DFT results

When the (11-20) surface of InGaN2 (R3m) (8.5 Å film) is calculated with PBE, the IP is 5.22 eV.
We ran PBEsol on the (11-20) surface of NiAs-type NiTe (P63/mmc) (6.0 Å film) and found that its E_vac − E_F is 4.70 eV.
We ran PBEsol on a N-for-C substitution (N_C) (site 3 of 3) in SnSi4C5 (I-4m2, no. 119) (substituted fraction x = 1/25) (remark: doubtful) and found that its ΔE_sub is -0.86 eV.
When a (010) film of CsRb (about 13 Å thick, orientation given in the ordered crystal's axes, with barium in place of the outermost cesium) is calculated with PW91, the mean density of states in a window of roughly ±0.2 eV centred on E_F is 1.482 states/eV per atom.
When PbSnSTe(11-20) surface (R3m, no. 160) (8.6 Å thin film) is calculated with PBEsol, the IP is 4.54 eV.
When a neutral Cu-on-Cr antisite (Cu_Cr) in CuCrHfSe4 (P2/m, no. 10) (supercell of 28 atoms) is calculated with PBEsol, the net μ_spin per cell is 8.92 μ_B and the largest atomic spin magnetic moment is 2.829 μ_B.
We ran MACE-MPA-0 (machine-learned potential) on Ba2TiZrO6 (P4/mmm, no. 123) and found that its average volume per atom is 14.2 Å³ per atom.
When a neutral Ge-on-Te antisite in a sheet of GaGeTe (24-atom cell) is calculated with HSE06 (remark: doubtful), the E_vac − E_CBM is 4.37 eV.
When Si2SeS3 (Cm, no. 8) is calculated with PET-MAD-S 1.6+D3(BJ) (machine-learned potential), the heat of formation is -0.74 eV per atom.
We ran PBEsol on the neutral In vacancy (V_In) (next to 3 As and 1 P) in In2GaPAs2 (Cm, no. 8) (supercell of 36 atoms) and found that its average nearest-neighbor outward relaxation at the defect site is -0.333 Å and its largest displacement of a host atom is 0.410 Å.
When a Cl-for-S substitution (Cl_S) in Hf2SSe2Te (P3m1, no. 156) (1 in every 4, with +1.2% equibiaxial strain parallel to (0001) in the ordered crystal's frame) is calculated with PBEsol (remark: doubtful: it includes the strain energy of another functional's geometry), the ΔE_sub is 0.12 eV.
We ran PBEsol on ZrTi2N3 (P-3m1, no. 164) and found that its mean density of states in a window of roughly ±0.4 eV centred on E_F is 0.373 states/eV per atom.
When Ta2Co (I4/mcm, no. 140) is calculated with PET-OMat-S (machine-learned potential), the heat of formation is -0.24 eV per atom.
We ran r2SCAN on a (100) film of Ag2NiSn (about 9 Å thick, orientation given in the ordered crystal's axes, with copper in place of the outermost nickel) and found that its E_vac − E_F is 4.65 eV.
We ran PBE on a (10-10) film of aluminium arsenide (~14 Å thick, outermost As replaced by Sb) and found that its IP is 4.25 eV.
We ran PBEsol on InGaNSb (P3m1, no. 156) and found that its average volume per atom is 21.4 Å³ per atom.
When TaW2Mo2 (C2/m) is calculated with rev-vdW-DF2, the mean density of states in a window of roughly ±0.2 eV centred on E_F is 0.448 states/eV per atom.
We ran LDA on rutile molybdenum(IV) oxide(100) surface (P42/mnm, no. 136) (4.7 Å thin film) (remark: doubtful) and found that its E_vac − E_F is 4.69 eV. Experimentally, MoO2 (P21/c) has a work function of 5.9 eV (photoemission spectroscopy).
We ran PBEsol on a (100) film of ZrO2 (about 7 Å thick) and found that its E_vac − E_CBM is 2.47 eV.
When TiSnO4(100) surface (I-4m2, no. 119) (7.6 Å thin film) is calculated with rigid-ion Morse (force field), the surface energy is 1.67 J/m².
We ran PBEsol on TaNb4VN6 (Amm2, no. 38) and found that its heat of formation is -1.32 eV per atom.
We ran PBEsol on TaNb2N3(11-20) surface (P-6m2, no. 187) (5.9 Å thin film) and found that its computed VBM–CBM gap is 0.00 eV.
When CsCl-type YZn is calculated with PET-OMat-S (machine-learned potential), the average volume per atom is 22.9 Å³ per atom. When it is measured, the volume is 22.90 Å³/atom (diffraction).
We ran PW91 on a neutral O vacancy (site 3 of 6) in MgZn5O6 (Cm) (36-atom cell) and found that its computed largest gap near E_F is 1.923 eV and its computed HOMO-LUMO energy gap ΔE_HL is 1.923 eV.